Simulation summary

crystal & space group & system & theory & remark & result & measured \\
\hline
CdO$_{2}$Pb & #129 & - & DFT-PBE & - & effective mass of electrons 0.50 m0 & - \\
vanadium metal & #229 & - & MS2 & - & density of states N(E) averaged over approximately E$_{F}$ ± 0.2 eV 1.709 states/eV per atom; average Fermi velocity 4.045 10⁵ m/s & - \\
Cd$_{4}$MnS$_{5}$ & #160 & (0001) biaxial strain, ε = -3% & DFT-r2SCAN & - & largest local magnetic moment (spin contribution) 4.362 μB & - \\
MoSSe$_{3}$V & #156 & - & DFT (LDA) & - & D(E$_{F}$) 0.505 states/eV per atom; spin polarization around the Fermi energy -13.67 %; largest local magnetic moment (spin contribution) 0.391 μB & - \\
CrNSiTi & #160 & (0001) biaxial strain, ε = -1% & MACE-MPA-0 (machine-learned potential) & - & atomic volume 11.3 Å³/atom & - \\
Pb$_{2}$S$_{6}$SeZn$_{5}$ & #160 & - & DFT (LDA) & doubtful: the gap is so narrow that the bands may be inverted & effective mass of electrons 0.82 m0 & - \\
gallium(III) antimonide & - & - & SCAN & - & atomic volume 28.4 Å³/atom & - \\
ZnZrO3 & R3c & - & DFT-PBE & - & lowest ω$_{opt}$(Γ) (< 0 if imaginary) 71.27 cm⁻¹; direction-averaged optical dielectric constant 5.002; directionally averaged long-wavelength refractive index 2.236; optical anisotropy Δn (n$_{e}$ − n$_{o}$) -0.034 & - \\
Pb2TiSiO6 & Fm-3m & - & MACE-MPA-0 (machine-learned potential) & - & enthalpy of formation -2.22 eV per atom & - \\
molybdenum mononitride & #194 & (0001) biaxial strain, ε = -1.6% & DFT-r2SCAN & - & atomic volume 9.8 Å³/atom & unstrained MoN (P63mc): volume 10.01 Å³/atom (diffraction) \\
double perovskite InO$_{6}$Sr$_{2}$Ta & - & - & MACE-MPA-0 (machine-learned potential) & - & atomic volume 13.9 Å³/atom & volume 13.35 Å³/atom (diffraction) \\
TiP-type hafnium monophosphide & - & - & DFT-PBEsol & - & lowest ω$_{opt}$(Γ) (< 0 if imaginary) 84.90 cm⁻¹ & - \\